According to HSE06 hybrid DFT, FeAu2Sb in I4/mmm (remark: not the ground state) has a magnetic moment of 0.9 μB/atom.

According to DFT (PBEsol), Mn3Pd2PtNi6 in C2/m has a magnetic moment of 1.2 μB/atom.

According to HSE06 hybrid DFT, MnGa2Sn6 in P-62m (remark: not the ground state) has a magnetic moment of 0.4 μB/atom.

According to r2SCAN meta-GGA, B2 MnPd (+1.2% biaxial strain in the (001) plane) (remark: not the ground state) has a magnetic moment of 2.3 μB/atom.

At the r2SCAN meta-GGA level, BaFe2Se4 in I4/m (remark: not the ground state) shows a magnetic moment of 0.9 μB/atom.

According to AM05, MnGa in P213 (on the lattice of MnSi) has a magnetic moment of 0.9 μB/atom.

According to rev-vdW-DF2, NiPt in R-3m has a magnetic moment of 0.5 μB/atom. Measurements on Ni0.5Pt0.5 (alloy, Fm-3m) find a saturation moment per atom of 0.22 μB (average moment per atom).

At the r2SCAN+rVV10 level, B2 NiMn (+4.5% uniaxial strain along [111]) shows a magnetic moment of 2.4 μB/atom.

At the HSE06 hybrid DFT level, Mn3AsTe4 in I-42m (remark: not the ground state) shows a magnetic moment of 1.8 μB/atom.

At the DFT (PBEsol) level, Cu2NiSiO4 in P2/m (+0.8% uniaxial strain along [001]) shows a magnetic moment of 0.2 μB/atom.

At the HSE06 hybrid DFT level, Sr2Cr3As2O2 in I-4m2 shows a magnetic moment of 0.4 μB/atom.

According to WC, MnCuGa in P6_3/mmc has a magnetic moment of 0.9 μB/atom.

According to PBEsol+U, CeCuSi in P6_3/mmc has a magnetic moment of 0.3 μB/atom. Measurements on CeCuSi (P63/mmc) find a saturation moment per atom of 0.4 μB (powder, 4.2 K, magnetization to 35 T extrapolated to zero field).

At the WC level, CrCu3 in Pm-3m shows a magnetic moment of 0.0 μB/atom.

According to mBEEF, PrGaSe2 in Pm has a magnetic moment of 0.5 μB/atom.

At the DFT-LDA level, Au2CrO2 in P-3m1 (+0.5% biaxial strain in the (0001) plane) (remark: doubtful: the k-mesh, or the interpolation on it, may be too coarse) shows a magnetic moment of 0.5 μB/atom.